Calculated properties

crystal & space group & case & functional & remark & result & experimental value \\
\hline
HfZrTi$_2$Fe$_2$Ru$_2$ & P-4m2, No. 115 & - & PBEsol & - & lowest optical phonon at the zone centre (negative if imaginary) 105.4 cm⁻¹ & - \\
Sc2Ru6C & Fm-3m & - & LDA & - & volume 13.4 Å³/atom & - \\
Ti$_4$NbCo$_5$ & P4/mmm, No. 123 & external pressure of 4 GPa & PBEsol & doubtful & density of states within about 0.2 eV of the Fermi level 1.000 states/eV per atom; largest spin moment on one atom 0.685 μB & - \\
CsKSe & P4/nmm & - & PBEsol & - & volume 38.5 Å³/atom & - \\
ordered Al$_{0.8}$Ga$_{0.2}$As & I-4, No. 82 & - & r2SCAN & doubtful & mean electron mass 0.32 m_e & - \\
Zr$_2$GeSiO$_8$ & I-4, No. 82 & - & SevenNet-0 (machine-learned potential) & - & energy of formation -2.79 eV/atom & - \\
Cd$_6$Se$_5$Te & P-3m1, No. 164 & - & vdW-DF-cx & - & calculated band gap 0.00 eV & - \\
KBaBi & P-62m & - & r2SCAN & - & density 4.979 g/cm³; mean distance to the nearest neighbour 3.586 Å; lattice constant a 9.159 Å; lattice constant c 5.309 Å; mean distance from the Bi site to its 9 nearest neighbours 3.679 Å & - \\
Mg$_3$HfTi$_2$Pt$_6$ & Cmmm, No. 65 & - & MACE-MPA-0 (machine-learned potential) & doubtful: it relaxed to a cell whose proportions differ from the given one's by over 8% & shear modulus (Hill average) 36.34 GPa; Young's modulus (Hill average) 98.50 GPa; Poisson's ratio (Hill average) 0.355; longitudinal speed of sound in a polycrystal 3.552 km/s; transverse speed of sound in a polycrystal 1.683 km/s; elastic Debye temperature 222.1 K & - \\
GaGe & F-43m, No. 216 & - & r2SCAN & - & volume 23.3 Å³/atom & - \\
FeCo & R-3m, No. 166 & at the lattice parameters of FePt & r2SCAN & - & net moment 2.49 μB/atom & unstrained FeCo (ordered CsCl type, Pm-3m): saturation moment per atom = 2.5 μB (298 K, atomically ordered, approximate value) \\
PdCu8 & I4/mmm & -1.2% uniaxial strain along [001] & r2SCAN & doubtful: the k-mesh, or the interpolation on it, may be too coarse & density of states within about 0.2 eV of the Fermi level 0.288 states/eV per atom & - \\
Ag$_5$In$_3$ & C2/m, No. 12 & - & HSE06 & doubtful: the cells may differ in a second way, such as a distortion that only some of them made, so their differences needn't come from the stated change & volume 19.8 Å³/atom & - \\
HfZrTaTe6 & P3m1 & - & r²SCAN+D3(BJ) & - & volume 29.4 Å³/atom & - \\
Sr$_3$Pd & P6$_3$22, No. 182 & - & MACE-MPA-0 (machine-learned potential) & - & volume 43.4 Å³/atom & - \\
Cr6CoRh & P-4m2 & - & PBEsol & - & density of states within about 0.4 eV of the Fermi level 1.370 states/eV per atom; spin polarisation near the Fermi level -2.60 %; largest spin moment on one atom 0.705 μB & - \\
V$_2$RhCo & P4/mmm, No. 123 & at the lattice parameters of V$_2$RhPt & SCAN & - & calculated band gap 0.00 eV & - \\
C$_2$H$_4$N$_2$S$_2$ & P2$_1$/c, No. 14 & - & PET-OMat-S+D3(BJ) (machine-learned potential) & - & volume 11.8 Å³/atom & - \\
NbSn$_2$PtS$_8$ & P2/m, No. 10 & - & SCAN+rVV10 & - & calculated band gap 0.00 eV & - \\
K4CdZnSn2 & Cm & - & PET-OMAD-S (machine-learned potential) & - & energy of formation -0.19 eV/atom & - \\
RuFeP$_4$ & P2/m, No. 10 & ε$_{biax}$ = -1% in the (001) plane & MACE-MPA-0 (machine-learned potential) & - & volume 13.5 Å³/atom & - \\
L12 Ni$_3$Fe & Pm-3m, No. 221 & - & r2SCAN & - & net moment 1.32 μB/atom & saturation moment per atom = 1.2 μB (Cu3Au type, ordered, approximate) \\
Na$_2$ZnSnCl$_6$ & R3, No. 146 & - & GW (G0W0@HSE06) & - & calculated smallest direct gap 5.375 eV & - \\
Nb$_5$Pt & C2/m, No. 12 & - & OFR2 & - & volume 17.2 Å³/atom & - \\
Fe$_2$P$_2$O$_7$ & C2/m, No. 12 & ε_[010] = -0.5%, uniaxial & MACE-MPA-0 (machine-learned potential) & doubtful: it relaxed to a cell whose proportions differ from the given one's by over 8% & volume 11.5 Å³/atom & unstrained Fe2P2O7 (P21/c): volume = 10.37 Å³/atom (296 K, diffraction) \\
Ti2Cu3 & P4/nmm & +1.12% shear strain between [100] and [001] & SOGGA & - & net moment 0.06 μB/atom & - \\
RuCoNi & P3m1, No. 156 & - & r2SCAN & - & lowest optical phonon at the zone centre (negative if imaginary) 74.41 cm⁻¹ & - \\
Co$_2$MnGa & P4/mmm, No. 123 & initial structure: P4/mmm, variant 2 & PBEsol+DMFT & - & calculated band gap 0.00 eV & Co2MnGa (Fm-3m): band gap = 0 eV (a metal, no gap) \\
Ga4SbP3 & P63mc & - & GFN1-xTB (tight binding) & - & elastic constant C44 27.72 GPa; Poisson's ratio (Hill average) 0.283; Vickers hardness (empirical estimate) 5.091 GPa; longitudinal speed of sound in a polycrystal 5.093 km/s; transverse speed of sound in a polycrystal 2.802 km/s; elastic Debye temperature 323.0 K & - \\
Ba$_4$Sr$_3$MgGe$_4$ & Pm, No. 6 & - & HSE06 & - & calculated smallest direct gap 0.501 eV & - \\
InSnBi & Pnma, No. 62 & - & r2SCAN & - & longest distance from Bi to its first shell of neighbours 3.908 Å & - \\
In$_3$Ga$_2$AlP$_6$ & Pm, No. 6 & external pressure of 3 GPa & HSE06@PBE & - & calculated band gap 2.08 eV & - \\